DFT results

FeMnO3 [P21/m], at 12 GPa by PBEsol (remark: doubtful: two programs disagree under PBEsol) => spin polarisation of the electronic states near the Fermi level -62.96 %
tetragonal CoPt2Sc3 [P4/mmm], biaxially strained by -0.75% in the (001) plane by SCAN (remark: doubtful) => spin polarisation of the electronic states near the Fermi level 29.11 %, largest atomic spin magnetic moment 1.404 μB
tetragonal Al8Eu2Ge3Rh2Si [I4mm], P = 4 GPa by r2SCAN (remark: doubtful) => spin polarisation of the electronic states near the Fermi level 56.78 %
orthorhombic O8Ti3W [Immm], biaxially strained by -2.4% in the (001) plane by PBEsol => spin polarisation of the electronic states near the Fermi level 1.89 %, largest atomic spin magnetic moment 0.043 μB
AlCoF6 [R-3] by PBEsol => spin polarisation of the electronic states near the Fermi level -100 %, largest atomic spin magnetic moment 3.127 μB
rhombohedral Al4Co2Ru [R3m] by r2SCAN+rVV10 => spin polarisation of the electronic states near the Fermi level -13.35 %, largest atomic spin magnetic moment 1.807 μB
LaSm3N4 [Pm-3m] by PBEsol => spin polarisation of the electronic states near the Fermi level 99.08 %, largest atomic spin magnetic moment 5.085 μB
trigonal IrLiMnO6 [P-31c] by v2-sregTM (remark: doubtful) => spin polarisation of the electronic states near the Fermi level -28.59 %, largest atomic spin magnetic moment 2.415 μB
tetragonal CoCu4Ni5 [P4/mmm] by MS1 (remark: doubtful) => spin polarisation of the electronic states near the Fermi level -51.56 %
tetragonal As2CeCo [P4/nmm] by PBEsol => spin polarisation of the electronic states near the Fermi level 29.55 %, largest atomic spin magnetic moment 0.589 μB
cubic MnNi4Pd [F-43m], ferromagnetic alignment by BEEF-vdW (remark: doubtful) => spin polarisation of the electronic states near the Fermi level -50.58 %
orthorhombic AlCo2Nd2 [Immm], P = 10 GPa by SOGGA => spin polarisation of the electronic states near the Fermi level 76.37 %, largest atomic spin magnetic moment 2.924 μB
monoclinic FeHOSe [Pm], biaxially strained by -3% in the (010) plane by revTPSS (remark: doubtful) => spin polarisation of the electronic states near the Fermi level 17.26 %
hexagonal In3Pd2PtTi3 [P-62m], +2.4% [0001] uniaxial strain by r2SCAN (remark: doubtful) => spin polarisation of the electronic states near the Fermi level 24.12 %, strain energy Es 3.529 meV/atom
Y2TiPd6 [P6/mmm] by r2SCAN => spin polarisation of the electronic states near the Fermi level 18.00 %
tetragonal PdPtSb2Tm2 [P-4m2] by r2SCAN => spin polarisation of the electronic states near the Fermi level -81.77 %, largest atomic spin magnetic moment 1.737 μB
cubic Al4V [Im-3m] by r2SCAN => spin polarisation of the electronic states near the Fermi level -90.27 %, Hill-averaged shear modulus GH 47.61 GPa, polycrystalline Young's modulus (Hill) 119.0 GPa, second-order elastic constant C11 132.5 GPa, second-order elastic constant C12 52.58 GPa, second-order elastic constant C44 53.52 GPa
trigonal Pt3Se6Te2V [P3m1] by r2SCAN => spin polarisation of the electronic states near the Fermi level 52.64 %, largest atomic spin magnetic moment 1.870 μB
orthorhombic CdCe2Cu2 [Immm] by PBEsol => spin polarisation of the electronic states near the Fermi level 55.28 %, largest atomic spin magnetic moment 0.635 μB
tetragonal AsPaSe [P4/nmm] by mBEEF (remark: doubtful) => spin polarisation of the electronic states near the Fermi level 76.10 %
cubic CoHfInPd [P-43m] by r2SCAN => spin polarisation of the electronic states near the Fermi level 29.10 %
hexagonal Co2GaLa [P63/mmc] by r2SCAN => spin polarisation of the electronic states near the Fermi level -41.60 %, largest atomic spin magnetic moment 1.640 μB
orthorhombic Se5V [Cmcm], FM state by r2SCAN-L => spin polarisation of the electronic states near the Fermi level 36.18 %, largest atomic spin magnetic moment 1.166 μB
cubic O3SrV, +6.75% shear deformation between [110] and [001] by LDA (remark: doubtful: the k-mesh, or the interpolation on it, may be too coarse) => spin polarisation of the electronic states near the Fermi level 9.91 %, largest atomic spin magnetic moment 0.271 μB
tetragonal Co5P2Y2 [P4/mmm] by r2SCAN => spin polarisation of the electronic states near the Fermi level 11.07 %, largest atomic spin magnetic moment 1.395 μB
CrRu5Si4 [P4/mmm] by HSE06 (remark: not the ground state; doubtful) => spin polarisation of the electronic states near the Fermi level 25.66 %
cubic molybdenum disulfide [Pa-3], P = 2 GPa by r2SCAN (remark: doubtful) => spin polarisation of the electronic states near the Fermi level -8.69 %
cubic In2Pu [Fd-3m] by WC => spin polarisation of the electronic states near the Fermi level 81.33 %, largest atomic spin magnetic moment 5.207 μB
tetragonal Cu2DyPb2 [I4/mmm] by PBEsol => spin polarisation of the electronic states near the Fermi level -82.01 %, largest atomic spin magnetic moment 4.472 μB
rhombohedral BiMnO [R-3m] by PBEsol (remark: doubtful) => spin polarisation of the electronic states near the Fermi level 48.00 %
cubic erbium dialuminide [Fd-3m] by PBEsol => spin polarisation of the electronic states near the Fermi level -75.67 %, largest atomic spin magnetic moment 2.482 μB; vs experimental value: ordered moment 8.3 μB (for Er, neutron powder diffraction)
cubic CuF6Zr [Fm-3m] by LDA => spin polarisation of the electronic states near the Fermi level -100 %, largest atomic spin magnetic moment 0.766 μB